Calculated properties

At the MS2 level, the (100) surface of Hf3Ge2 in P4/mbm (10.7 Å film) shows a density of states within about 0.2 eV of the Fermi energy of 0.822 states/eV per atom.
According to MEAM (force field), the (100) surface of Fe4Co in C2/m (5.7 Å film) has a surface formation energy of 2.49 J m⁻².
At the DFT-PBE level, a sheet of BiSb3Se3Te3 shows a calculated widest DOS gap near the Fermi level EF of 0.861 eV and a calculated HOMO-LUMO energy gap ΔEHL of 0.861 eV.
According to rSCAN, CaCoAuAl9 in P-6m2 has a density of states within about 0.4 eV of the Fermi energy of 0.328 states/eV per atom.
At the DFT-r2SCAN level, La2Zn6Sn2Ge in Amm2 shows a density of 7.040 g/cm³, a mean nearest-neighbor separation of 2.690 Å, a lattice parameter a of 4.273 Å, a lattice parameter b of 13.73 Å, a c of 7.883 Å and a mean Ge–neighbor distance (5 nearest neighbors) of 2.593 Å.
At the DFT-r2SCAN level, the S_Se defect (next to 3 Cd and 1 Mn) in CdMnSe2 in Cm (1 in 16) shows a substitution energy of -0.21 eV.
As measured, As2Te3 (C2/m) has a = 14.337, b = 4.015, c = 9.887 Å (powder diffraction, on the paper's own axes) and a density of 6.25 g/cm³ (monoclinic). According to PBE+D3(BJ), As2Te3 in C2/m has a lattice parameter a of 14.06 Å, a lattice parameter b of 4.035 Å, a c of 9.719 Å, a density of 6.453 g/cm³, a mean nearest-neighbor separation of 2.749 Å and a conventional unit-cell parameter β of 96.27 degrees.
At the DFT-r2SCAN level, the Ir_Rh defect in Li2RhGa in F-43m (1 in 8) shows a lattice parameter a of 5.938 Å, an average bond length at the dopant site (8 nearest neighbors) of 2.575 Å and a relative change in volume per atom of 0.044 %.
At the vdW-DF-cx level, the I_Te defect (site 2 of 3) in VMoSTe3 in P3m1 (1 in 12) (remark: doubtful: it includes the strain energy of another functional's geometry) shows a substitution energy of -0.65 eV.
According to DFT-PBEsol, Sr4HfTiZr2O12 in P4/m (remark: doubtful: the cell and its end members may not have kept one structure) has a mixing enthalpy with respect to P4/mcc Sr2HfZrO6 and P4/mcc Sr2TiZrO6 of 0.250 meV per atom.
According to PET-OMat-S (machine-learned potential), the (10-10) surface of alpha-Ta2C (10.7 Å film) has a surface formation energy of 3.23 J m⁻².
As measured, Si3N4 (amorphous) has an electron affinity of 2.1 eV. According to DFT-PBEsol, the (0001) surface of beta-Si3N4 (4.4 Å film) has an electron affinity (EA) of 4.68 eV.
According to DFT-PBEsol, the neutral V_Ni defect in CoNi3Si8 in Pm-3m (24-atom cell, from the pure elements) (remark: doubtful: it includes the strain energy of another functional's geometry) has a ΔEf of 2.80 eV.
According to DFT-PBEsol, the neutral V_Cl defect in Sr2NCl in R-3m (under +1% of biaxial strain in the (0001) plane, 28-atom cell) has an average outward displacement of the defect's nearest neighbors of -0.005 Å and a displacement d_max of the most displaced host atom of 0.010 Å.
At the MS2 level, the (100) surface of CeRh2P2 in P4/nmm (4.1 Å film) shows a calculated Eg of 0.00 eV.
According to PBE+D3(BJ), the (010) surface of In2AlPAs2 in Cm (6.2 Å film) has a valence band maximum below the vacuum level of 5.15 eV.
According to DFT-PBEsol, a neutral Mo-on-W antisite (site 1 of 3) in W3MoO12 in P4mm (32-atom cell, from the pure elements) (remark: doubtful) has a ΔEf of 0.85 eV.
At the MS2 level, the In_Hg defect in HgAl2S4 in I41/amd (1 in 4) (remark: doubtful) shows a calculated widest DOS gap near the Fermi level EF of 1.502 eV.
At the DFT-PBEsol level, the Bi_Ge defect in PtGe2 in Pnnm (1 in 16) shows a density of states within about 0.4 eV of the Fermi energy of 0.347 states/eV per atom.
According to DFT-PBE, the (100) surface of ferroelectric orthorhombic ZrO2 (5.3 Å film) (remark: doubtful: a label or description may not fit the structure that was computed) has a valence band maximum below the vacuum level of 7.06 eV.
At the PBE+D3(BJ) level, the (100) surface of Au3In in I4/mmm (6.2 Å film) shows a work function of 4.49 eV.
According to PET-OMAD-S (machine-learned potential), the neutral V_S defect (site 6 of 7) in WNb3S7Se in P3m1 (36-atom cell, from the pure elements) (remark: doubtful: it includes the strain energy of another functional's geometry) has a ΔEf of 3.60 eV.
At the optB88-vdW level, a sheet of Sb2Se2Te in R3m (2 layers) (remark: doubtful: it includes the strain energy of another functional's geometry) shows a cleavage energy of 0.39 J m⁻².
When AlNbO4 (C2/m) is measured, a = 12.156, b = 3.735, c = 6.489 Å (X-ray powder diffraction, on the paper's own axes). According to DFT-PBE, monoclinic AlNbO4 in C2/m has a lattice parameter a of 12.25 Å, a lattice parameter b of 3.793 Å, a c of 6.537 Å, a density of 4.222 g/cm³, a mean nearest-neighbor separation of 1.874 Å and a conventional unit-cell parameter β of 107.8 degrees.
At the DFT (LDA) level, a 2D sheet of WSSe in P-3m1 (2 layers) (remark: doubtful) shows a valence band maximum below the vacuum level of 4.62 eV.
At the WC+SOC level, the (0001) surface of Ag in R-3m (7.3 Å film) (remark: doubtful) shows a density of states within about 0.2 eV of the Fermi energy of 0.310 states/eV per atom.
At the DFT (LDA) level, a 2D sheet of Al2PbGeI2 shows a calculated HOMO-LUMO energy gap ΔEHL of 0.000 eV.
In experiments on bulk AgInO2 (3-layer polytype, R-3m), the band gap is 2.05 eV (powder, diffuse reflectance). According to DFT-PBEsol, the (11-20) surface of delafossite AgInO2 in R-3m (6.6 Å film) has a calculated Eg of 0.54 eV.
At the DFT-PBE level, Zr substituting for Ta (3-fold site) in Ta2NbN3 in P-6 (8.33% Zr) shows a density of states within about 0.4 eV of the Fermi energy of 0.102 states/eV per atom.
According to DFT-r2SCAN, the (11-20) surface of TiBi2AlO6 in R-3 (11.1 Å film) has a calculated Eg (direct) of 1.594 eV.
According to DFT-PBE, the (100) surface of GaAl4As5 in Imm2 (8.1 Å film) has a valence band maximum below the vacuum level of 5.29 eV.
According to PET-MAD-S 1.6+D3(BJ) (machine-learned potential), a sheet of α-MgCl2 in R-3m (3 layers) has a cleavage energy of 0.23 J m⁻².